Calculated properties

Crystal  Symmetry  System  experiment  Method  Remark  Result
MnKI₃  P6₃/mmc  -  -  PW91+U  -  effective mass of electrons 0.59 m0
ZrAl₂PbO₆  P4/mmm  lattice fixed to that of BaAl₂ZrO₆  -  r2SCAN  -  effective mass of electrons 0.75 m0
Rb2O6IBr  R3m  +1.5% biaxial strain in the (10-10) plane  -  PBEsol  -  strain energy per atom 1.021 meV atom⁻¹; mean biaxial stress (tension positive) 0.573 GPa
Al₂Ni₂CoTi  Amm2  -  -  PBEsol  -  heat of formation -0.56 eV atom⁻¹
LaGe₂TaO₈  I4̄m2  -  -  revPBE  -  computed VBM–CBM gap 2.74 eV
ZnSiN2  R3m  at 3 GPa  -  PBEsol+D3  -  computed VBM–CBM gap 0.87 eV
HgCsSb  P6₃/mmc  -  -  LDA  -  computed VBM–CBM gap 0.00 eV
GeHfO₄  Cmmm  -  GeHfO4 (I41/a): volume = 10.34 Å³/atom (diffraction)  BLYP  -  volume 11.7 Å3/atom
Rh₂NdAs₂  P4/nmm  -  -  SCAN  -  net spin moment 0.69 μB per atom
CrMo₄Zr₃N₈  P3m1  -0.8% strain applied along the [0001] axis  -  PBEsol  doubtful  mean transverse normal strain 0.244 %
CoHfSi  F4̄3m  (110) biaxial strain, ε = -0.75%  -  PET-OMat-S (machine-learned potential)  -  strain energy per atom 1.315 meV atom⁻¹; mean biaxial stress (tension positive) -1.720 GPa
MoTiN₂  P3̄m1  lattice fixed to that of HfMoN₂  -  LDA  -  ⟨v_F⟩ 3.377 10⁵ m/s
NaCl-type BaS  -  -  smallest direct gap = 3.94 eV (NaCl structure, 2 K, at X)  HSE06  -  computed lowest direct bandgap 3.308 eV
BiPSTe₂  R3m  -  -  PBE+D3(BJ)  -  heat of formation -0.08 eV atom⁻¹
TaYO₄  P4̄m2  -  TaYO4 (M' monoclinic, P2/c): formation enthalpy = -2067 kJ/mol (powder, 298 K, oxide melt solution calorimetry with literature oxide enthalpies)  PBE  doubtful: it includes the strain energy of another functional's geometry  heat of formation -3.01 eV atom⁻¹
rutile VO₂  -  -  density = 4.65 g/cm³ (tetragonal, theoretical density), a = 4.54 Å (rutile, X-ray diffraction)  PBE  -  ρ 4.603 g/cc; ⟨d_NN⟩ 1.926 angstrom; unit-cell parameter a 4.588 angstrom; length of lattice vector c 2.844 angstrom; average V-site bond length (6 nearest neighbors) 1.932 angstrom
Al₂InN₃  Cmc2₁  -  -  PBEsol  -  ρ 4.910 g/cc; ⟨d_NN⟩ 1.937 angstrom; unit-cell parameter a 9.760 angstrom; lattice parameter b 5.611 angstrom; length of lattice vector c 5.207 angstrom; average Al-site bond length (4 nearest neighbors) 1.896 angstrom
InAuTe₂  R3̄m  -  -  PBEsol  -  heat of formation -0.15 eV atom⁻¹
SbNbO4  Cmmm  -  -  LDA  -  heat of formation -2.23 eV atom⁻¹
GaP  P63mc  on the lattice of GaAs  unstrained GaP (F-43m): highest zone-centre phonon = 364.2 cm⁻¹ (far-infrared ellipsometry)  PBEsol  without LO-TO splitting  maximum zone-center phonon frequency (no LO-TO splitting) 312 cm^-1
Na3AsSe4  P-421c  +2.25% biaxial strain in the (001) plane  -  HSE06@PBE  -  computed lowest direct bandgap 1.323 eV
BeCl2  Ibam  on the lattice of BeBr2  -  PBE+D3(BJ)  -  direction-averaged hole mass m_h (harmonic mean) 3.599 m0
Ni₆FeMn  P4/mmm  -  -  LDA  -  net spin moment 1.18 μB per atom
ordered In₀.₅Ga₀.₅S  P4/mmm  -  -  PBEsol  -  minimum optical phonon frequency ω_min at the Γ point (imaginary modes negative) 69.46 cm^-1
VTaNb₂O₈  Cmm2  -  -  PET-OMat-S (machine-learned potential)  not the ground state  volume 12.1 Å3/atom
WHfSe2Te2  P-6m2  +2% uniaxial strain along [11-20]  -  r²SCAN+D3(BJ)  -  computed VBM–CBM gap 0.00 eV
V2S5  P2/m  at 1.5 GPa  -  LDA  -  near-Fermi-level density of states (DOS, window half-width ≈ 0.2 eV) 0.598 states/eV per atom; spin polarisation near the Fermi level 17.40 %; maximum local spin moment 0.471 μB
Nb3S4Se2  -  sheet  -  LDA  -  near-Fermi-level density of states (DOS, window half-width ≈ 0.2 eV) 0.779 states/eV per atom
Al₄GaNiMn₂  Pmmm  -  -  PET-OMat-S (machine-learned potential)  -  bulk modulus 116 GPa
Zr₂HfSiO₈  Pmm2  -  -  SevenNet-0 (machine-learned potential)  -  volume 10.9 Å3/atom
MgPbZn2Te4  P-4m2  -  -  PBE+D3  -  direction-averaged hole mass m_h (harmonic mean) 0.695 m0
GeSi3O8  C2  +1.5% biaxial strain in the (001) plane  -  rigid-ion Morse (force field)  -  strain energy per atom 0.712 meV atom⁻¹; mean biaxial stress (tension positive) 0.457 GPa